Computed values

Within GGA-PBE, CaOsO₃ (space group I4/mcm) is found to have a V/N of 12 Å³ per atom.
CaHf₄O₈ (space group R3̄m) was studied in CHGNet 0.3.0 (machine-learned potential) (remark: doubtful: it relaxed to a cell whose proportions differ from the given one's by over 8%), where its V/N equals 15 Å³ per atom.
TaVN₂ (space group Pmm2) (ε_[100] = -3%, uniaxial) was studied in revPBE, where its V/N equals 10 Å³ per atom.
Within r²SCAN, Pd (space group Fm-3m) is found to have a V/N of 15 Å³ per atom. Experimentally, it has a volume of 14.75 Å³/atom (diffraction).
α-LiAlO₂ (space group R3̄m) ((0001)-plane biaxial strain: +2.4%) was studied in SevenNet-l3i5 (machine-learned potential), where its V/N equals 9 Å³ per atom. In experiments on unstrained LiAlO2 (P41212), the volume is 10.43 Å³/atom (345 K, diffraction).
Within PET-MAD-S 1.6 (machine-learned potential), CsCuZrN₂ (space group P4̄m2) is found to have a V/N of 20 Å³ per atom.
Within CHGNet 0.3.0 (machine-learned potential), double perovskite Ba2MgWO6 (space group Fm-3m) (+1.6% biaxial strain in the (001) plane) is found to have a V/N of 14 Å³ per atom. As measured, unstrained Ba2MgWO6 (Fm-3m) has a volume of 13.32 Å³/atom (diffraction).
RhGe (space group Pm3̄m) was studied in DFT-LDA, where its V/N equals 14 Å³ per atom. When RhGe (Pnma) is measured, the volume is 15.01 Å³/atom (diffraction).
skippenite (Bi₂Se₂Te) (space group R3̄m) (ε_[112̄0] = +1.6%, uniaxial) was studied in PBE+D3(BJ), where its V/N equals 30 Å³ per atom. As measured, unstrained Bi2Se2Te (R-3m) has a volume of 29.43 Å³/atom (diffraction).
Within GGA-PBEsol, Li₄NbO₄ (space group I4/m) (external pressure of 4 GPa) is found to have a V/N of 10 Å³ per atom.
Within PET-OMat-S (machine-learned potential), L12 ScIn₃ ((111)-plane biaxial strain: -0.5%) is found to have a V/N of 23 Å³ per atom. When unstrained ScIn3 (Pm-3m) is measured, the volume is 22.18 Å³/atom (diffraction).
MoCr₂Si₆ (space group C222) ((001)-plane biaxial strain: -0.5%) was studied in PET-OMat-S (machine-learned potential), where its V/N equals 12 Å³ per atom.
Ti₃Mo₃C₂N₄ (space group P3̄m1) was studied in PET-MAD-S 1.6 (machine-learned potential), where its V/N equals 10 Å³ per atom.
Au₅Ag (space group P2/m) ((001)-plane biaxial strain: +1.2%) was studied in EAM (force field), where its V/N equals 17 Å³ per atom.
ordered LiTa₀.₅Nb₀.₅O₃ (space group R3) (70% unlike-species pairs, R3 ordering) was studied in MACE-MPA-0 (machine-learned potential), where its V/N equals 11 Å³ per atom.
Within r²SCAN, HfWO₅ (space group Pmn2₁) is found to have a V/N of 14 Å³ per atom.